Crystal, Space group, Case, Method, Remark, Result, experiment
Ca2 Li3 O6 Sb1, #12, -, DFT-r2SCAN, -, theoretical band gap 3.98 eV, -
rhombohedral lanthanum aluminium oxide, -, -, r2SCANh, -, formation energy -3.65 eV per atom, "formation enthalpy -1801.6 kJ/mol (perovskite, 298 K)"
RbCuHfTe3, P21/m, -, DFT-r2SCAN, -, shear modulus 14 GPa; Young's modulus 35 GPa, -
Y3GaO6, Cmc21, -, DFT-r2SCAN, -, volume 13.3 Å³ per atom, -
ZnGaAsS, R3m, -, r2SCAN+rVV10, -, shear modulus 42 GPa; Young's modulus 106 GPa, -
Cs3LuI6, C2, -, DFT-HSE06, -, theoretical least direct gap 4.87 eV; theoretical band gap with spin-orbit coupling 4.57 eV, -
Ga3 Sn1 Y4, #44, -, DFT-r2SCAN, -, formation energy -0.78 eV per atom, -
orthorhombic MgGeN2, Pna21, -, G0W0 with the Wannier-Mott model (from r2SCAN), with the binding by the Wannier-Mott model, theoretical optical gap by G0W0 and the Bethe-Salpeter equation 4.55 eV; energy of the lowest direct exciton by G0W0 and the Bethe-Salpeter equation 4.55 eV, "MgGeN2 (Pna21): band gap 4.28 eV (film, optical transmittance)"
BaMg2O3, Immm, (011) surface, DFT-r2SCAN, -, surface energy 1.02 J/m², -
Bi1 Ca1 O6 Sr1 Y1, #4, (001) slab, DFT-r2SCAN, -, ionization energy 4.45 eV, -
Cl2 K1 O4 Sb3, #38, -, Boltzmann equation in r2SCAN+rVV10, -, "share of the lattice thermal conductivity that is tunnelling between modes at 300 K by the Boltzmann equation in r2SCAN 13.49 %; ratio of the best direction's lattice thermal conductivity to the worst's at 300 K by the Boltzmann equation in r2SCAN 3.35; lattice thermal conductivity in its worst direction at 300 K by the Boltzmann equation in r2SCAN 1.01 W/(m K); mean width of the phonons, as a share of their frequency, at 300 K by the Boltzmann equation in r2SCAN 4.80 %; mean lattice thermal conductivity at 300 K by the Boltzmann equation in r2SCAN 2.54 W/(m K)", -
Mg4 S6 Si1, #9, -, DFT-HSE06, -, theoretical least direct gap 3.81 eV, -